Simulation summary

Compound & Space group & System & Theory & Remark & Result & expt. \\
\hline
hexagonal Ag1 Co1 & P$\bar{6}$m2 & ↑↓↑↓ spin stacking of (10$\bar{1}$1) planes & GGA-PBEsol & - & volume 13.7 A^3/atom & - \\
h-tungsten trioxide & P6/mmm & - & GW (G0W0@PBE) & - & theoretical minimum vertical band gap 1.960 eV & WO3 (P21/c): smallest direct gap 3.5 eV (direct optical gap, photoelectrochemical) \\
trigonal C2 Cs2 Pt1 & P$\bar{3}$m1 & +1.5% uniaxial strain parallel to [0001] & SCAN & - & E$_{strain}$ 4.971 meV/atom; uniaxial stress σ (positive in tension) 3.808 GPa & - \\
BaMgTe2O7 & Ama2 & +1.5% uniaxial strain along [100] & HSE06@PBE & - & theoretical minimum vertical band gap 3.766 eV & - \\
trigonal ordered SnS$_{1.5}$Se$_{0.5}$ & P3m1 & - & GGA-PBE & doubtful: it includes the strain energy of another functional's geometry & heat of formation -0.02 eV per atom & - \\
CdI2-type hafnium disulfide & - & - & optB88-vdW & - & volume 22.3 A^3/atom & - \\
rhombohedral C2 Mo1 Ta1 V1 & R3m & - & PET-OMAD-S (machine-learned potential) & - & elastic stiffness constant C$_{44}$ 85.74 GPa; isotropic Poisson ratio (VRH) 0.314; longitudinal sound velocity v$_{l}$ (polycrystalline) 6.234 km s⁻¹; aggregate shear-wave velocity V$_{S}$ 3.244 km s⁻¹; Debye characteristic temperature from elastic data 482.4 K & - \\
PdFe & Pm-3m & - & WC & not the ground state & heat of formation 0.10 eV per atom & - \\
rhombohedral Al2 C3 Hf5 & R$\bar{3}$m & ε$_{biax}$ = +1.5% in the (0001) plane & GGA-PBE & - & N(E) within ~0.2 eV of E$_{F}$ 0.267 states/eV per atom; E$_{strain}$ 7.313 meV/atom; average in-plane stress (tensile positive) 5.048 GPa & - \\
orthorhombic Hf1 O5 W1 & Amm2 & - & PW91 & doubtful: it includes the strain energy of another functional's geometry & heat of formation -2.76 eV per atom & - \\
tetragonal Ge1 Se1 Th1 & I4/mmm & +1.2% uniaxial strain parallel to [100] & GGA-PBEsol & - & volume 23.5 A^3/atom & - \\
trigonal Sb2 Si1 Sr1 & P3m1 & - & MACE-MPA-0 (machine-learned potential) & doubtful: it relaxed to a cell whose proportions differ from the given one's by over 8% & volume 37.5 A^3/atom & - \\
orthorhombic copper silver selenide & Cmcm & shear strain of +1.8% between the [001] and [100] directions & r²SCAN & - & nearest-neighbor distance averaged over all atoms 2.440 Å; shortest Se–X distance (X in the first shell) 2.380 Å; longest center-to-vertex distance in the Se coordination polyhedron 2.559 Å & - \\
Sn3SiGe4 & P3m1 & -1.5% biaxial strain in the (11-20) plane, other dimensions held & GGA-PBE & - & lowest optical phonon frequency at Γ (imaginary shown as negative) 27.30 cm^-1 & - \\
wurtzite boron phosphide & P6$_{3}$mc & under biaxial strain of +1% in the (0001) plane, other dimensions fixed & PBE0 & - & theoretical minimum vertical band gap 4.322 eV & BP (F-43m): smallest direct gap 4.25 eV (film, photo- and electroreflectance) \\
trigonal C1 N2 Nb6 & P312 & - & PET-MAD-S 1.6 (machine-learned potential) & - & heat of formation -0.91 eV per atom & - \\
MnZn3 & R-3m & - & GGA-PBE & not the ground state & N(E) within ~0.2 eV of E$_{F}$ 0.645 states/eV per atom; Fermi velocity averaged over the Fermi surface 4.146 10⁵ m/s; spin polarisation in the vicinity of the Fermi level -19.25 %; maximum site-projected spin moment 2.839 Bohr magnetons; relative energy E$_{rel}$ (reference: P63/mmc structure) 105.5 meV/atom & MnZn3 (α): ordered moment 2.5 μB (for Mn, neutron diffraction) \\
Ge3HfSn2S9 & Cmmm & - & r²SCAN & doubtful & N(E) within ~0.4 eV of E$_{F}$ 0.282 states/eV per atom & - \\
tetragonal Cl6 Cs1 Li1 Pb2 & P4/mmm & at 4.5 GPa & HSE06@PBE & - & theoretical minimum vertical band gap 2.880 eV & - \\
zinc aluminate spinel & - & - & GGA-PBEsol & - & effective mass of electrons 0.35 m_e & - \\
cubic K3Bi & Fm-3m & +1% uniaxial strain along [110] & r²SCAN & - & E$_{strain}$ 0.202 meV/atom; uniaxial stress σ (positive in tension) 0.175 GPa & - \\
orthorhombic Ni3 Pd3 Sn2 & Pmm2 & at the lattice parameters of Ni$_{3}$Cu$_{3}$Sn$_{2}$ & DFT-LDA & - & N(E) within ~0.2 eV of E$_{F}$ 0.467 states/eV per atom & - \\
rock-salt HfN & Fm-3m & - & PET-MAD-S 1.6 (machine-learned potential) & without LO-TO splitting & top zone-centre optical mode 493 cm^-1 & - \\
orthorhombic Si4 Ta3 W1 & Pmm2 & - & GGA-PBE & - & mass density 11.01 g/cm³; nearest-neighbor distance averaged over all atoms 2.606 Å; unit cell dimension a 3.160 Å; b-axis lattice constant 7.792 Å; c 5.138 Å; average distance from the Ta site to its 12 nearest neighbors 2.855 Å & - \\
hexagonal iron germanide & P6/mmm & shear strain of +1.2% between the [0001] and [1$\bar{1}$00] directions & WC & - & N(E) within ~0.2 eV of E$_{F}$ 0.752 states/eV per atom; spin polarisation in the vicinity of the Fermi level -55.70 %; maximum site-projected spin moment 1.349 Bohr magnetons & unstrained FeGe (hexagonal, P6/mmm): ordered moment 1.7 μB (for Fe, neutron diffraction) \\
orthorhombic Ge1 O8 Si2 Sn1 & Immm & shear strain of +3% between the [001] and [100] directions & HSE & - & theoretical minimum vertical band gap 4.409 eV & - \\
monoclinic La1 Lu1 O7 Si2 & C2 & - & GGA-PBE & doubtful & m$_{h}$* (harmonic average over directions) 1.937 m_e & - \\
CuFeI4 & Cm & -4.5% biaxial strain in the (001) plane, other dimensions held & DFT-LDA & doubtful & E$_{strain}$ 33.08 meV/atom; average in-plane stress (tensile positive) -4.898 GPa & - \\
YbGePBr & R3m & - & rev-vdW-DF2 & - & mass density 5.939 g/cm³; nearest-neighbor distance averaged over all atoms 2.698 Å; unit cell dimension a 3.865 Å; c 23.12 Å; average distance from the Br site to its 3 nearest neighbors 2.839 Å & - \\
monoclinic ordered GeS$_{0.25}$Se$_{0.75}$ & Pm & - & WC & doubtful & m$_{h}$* (harmonic average over directions) 0.611 m_e & - \\
trigonal In2 N1 P1 & P3m1 & - & optB88-vdW & - & lowest optical phonon frequency at Γ (imaginary shown as negative) 59.83 cm^-1 & - \\
monoclinic Ge2 Se1 Sn2 Te3 & Cm & - & GGA-PBE & - & shortest Ge–X distance (X in the first shell) 2.860 Å; longest center-to-vertex distance in the Ge coordination polyhedron 3.344 Å & - \\